DFT (LDA) run on Sr3Cr2O8 [R-3m] finished: volume = 13 Å³ per atom [experiment: volume 13.89 Å³/atom (diffraction)]